Simulation summary

DFT-PBEsol gives Bi2Cs2K2Zn (R-3m) (remark: doubtful) a mean electronic relative permittivity of 6.309 and a long-wavelength refractive index (mean over directions) of 2.512.

N12 predicts that Cu$_{3}$BaO$_{4}$ (Cmmm) has a magnetic moment of 0.07 μB/atom.

DFT-r2SCAN gives molybdenum diphosphide (MoP$_{2}$) (Cmc2$_{1}$) (-1.5% [100] uniaxial strain, lateral dimensions fixed) a mean distance to the nearest neighbour of 2.261 Å, a shortest distance from Mo to its first shell of neighbours of 2.470 Å and a longest distance from Mo to its first shell of neighbours of 2.501 Å.

DFT-r2SCAN gives Ir2B (P63/mmc) a density of 18.49 g/cm³, a mean distance to the nearest neighbour of 2.174 Å, a lattice constant a of 2.764 Å, a lattice constant c of 10.73 Å and a mean distance from the Ir site to its 3 nearest neighbours of 2.174 Å.

DFT-PBEsol predicts that AlCuNiZr (P-3m1) has an elastic constant C33 of 251.2 GPa, an elastic constant C44 of 64.59 GPa, a Poisson's ratio (Hill average) of 0.292, a longitudinal speed of sound in a polycrystal of 6.012 km/s, a transverse speed of sound in a polycrystal of 3.256 km/s and an elastic Debye temperature of 442.1 K.

rVV10 predicts that Sc$_{4}$Ba$_{3}$O$_{9}$ (R-3) (remark: doubtful: it includes the strain energy of another functional's geometry) has a formation energy of -3.47 eV/atom.

DFT-PBEsol predicts that Ru$_{5}$Ta (P-62m) has a lowest optical phonon at the zone centre (negative if imaginary) of 138.1 cm⁻¹.

HSE06+D3(BJ) predicts that Hf2ZrS4Se2 (Cm) (remark: without LO-TO splitting) has a highest zone-center phonon of 328 cm-1.

DFT-HSE06 gives HgCdSeTe (Pm) (-0.8% [001] uniaxial strain) a theoretical band gap of 0.50 eV.

MACE-MPA-0 (machine-learned potential) predicts that AlGaLi$_{2}$Se$_{4}$ (I-42m) has a formation energy of -0.99 eV/atom.

DFT-PBEsol predicts that Ti$_{2}$HfPb$_{3}$O$_{9}$ (P4mm) has an elastic constant C13 of 91.57 GPa, an elastic constant C33 of 95.06 GPa, an elastic constant C44 of 13.98 GPa, a Poisson's ratio (Hill average) of 0.363, a longitudinal speed of sound in a polycrystal of 4.212 km/s and a transverse speed of sound in a polycrystal of 1.954 km/s.

DFT-HSE06 predicts that Cu$_{2}$Y$_{2}$Zn$_{2}$As$_{3}$P (Cm) (+2% biaxial strain in (001), no Poisson relaxation) has a theoretical smallest direct gap of 0.652 eV, an energy relative to the unstrained cell of 9.038 meV/atom and a mean in-plane stress, positive in tension of 3.603 GPa.

DFT-r2SCAN gives lithium gallate (LiGaO$_{2}$) (R-3m) a theoretical band gap of 3.34 eV. When LiGaO2 (Pna21) is measured, the band gap is 5.2 eV.

TM predicts that IrLiCs$_{2}$Br$_{6}$ (P-3m1) has an electron effective mass of 1.10 m_e.

HSEsol gives Fe$_{4}$Eu$_{2}$AsP$_{3}$ (Amm2) (using the Eu$_{2}$Pd$_{4}$AsP$_{3}$ cell parameters) a theoretical band gap of 0.00 eV.

BEEF-vdW gives Pb$_{2}$SiGe$_{2}$ (Cm) (using the Sn$_{2}$SiGe$_{2}$ cell parameters) a density of states within about 0.2 eV of the Fermi level of 0.152 states/eV per atom.

DFT-PBEsol predicts that BaAs$_{2}$P (C2/m) has a shear modulus (Hill average) of 23.22 GPa, a Young's modulus (Hill average) of 59.03 GPa, a Poisson's ratio (Hill average) of 0.271, a longitudinal speed of sound in a polycrystal of 3.809 km/s and a transverse speed of sound in a polycrystal of 2.134 km/s.

DFT (LDA) predicts that MoSiB$_{4}$ (Immm) (remark: doubtful: it includes the strain energy of another functional's geometry) has a formation energy of 0.05 eV/atom.

SG4 predicts that InZnScLu (I4/mmm) (-3% isotropic strain within the (110) plane) has a volume of 20.6 Å³/atom.

DFT-PBEsol predicts that BaGeF6 (Fm-3m) (on the lattice of BaSnF6) (remark: without LO-TO splitting) has a highest zone-center phonon of 567 cm-1.

SevenNet-l3i5 (machine-learned potential) gives ZnIrBa$_{2}$N (P4/mmm) a shear modulus (Hill average) of 29.09 GPa, a Young's modulus (Hill average) of 75.09 GPa, an elastic constant C11 of 76.41 GPa, an elastic constant C12 of 7.79 GPa, an elastic constant C13 of 48.20 GPa and an elastic constant C33 of 336.1 GPa.

DFT-HSE06 gives AlNb$_{3}$C (Pm-3m) a lowest optical phonon at the zone centre (negative if imaginary) of 167.6 cm⁻¹.

r2SCAN-L predicts that Ru$_{2}$WNbTa$_{2}$ (Cmmm) (-1.5% [001] uniaxial strain) has a density of states within about 0.2 eV of the Fermi level of 0.709 states/eV per atom.

rev-vdW-DF2 gives Sr2TeBr2 (R-3m) (+1.5% uniaxial strain along [0001]) a volume of 37.6 Å³/atom.

DFT-HSE06 gives Pd3RuSi8 (Pm-3m) a formation energy of -0.33 eV/atom.

DFT-HSE06 predicts that Ni$_{3}$CaSr$_{2}$Si$_{6}$ (C2/m) (remark: without LO-TO splitting) has a highest zone-center phonon of 361 cm-1.

DFT (LDA) predicts that ordered GaP$_{0.2}$Sb$_{0.8}$ (I-4) has an electron effective mass of 0.03 m_e.

DFT (LDA) predicts that cubic cesium silver antimony bromide has a theoretical band gap of 0.73 eV. Measurements on it find a band gap of 1.64 eV (double perovskite, indirect).

r2SCAN+D3(BJ) predicts that Ti$_{3}$TeSe$_{5}$ (P31m) has a lattice constant a of 6.186 Å, a lattice constant c of 6.211 Å, a density of 5.374 g/cm³ and a mean distance to the nearest neighbour of 2.556 Å.

rev-vdW-DF2 predicts that manganese (Mn) (R-3m) has a theoretical band gap of 0.00 eV. Experiment gives Mn (P4132) a band gap of 0 eV (a metal, no gap).

SOGGA predicts that LaAcK$_{2}$S$_{4}$ (P2/m) has a formation energy of -1.85 eV/atom.

DFT-r2SCAN predicts that Sr5CaGeO8 (Immm) has an electron effective mass of 0.40 m_e.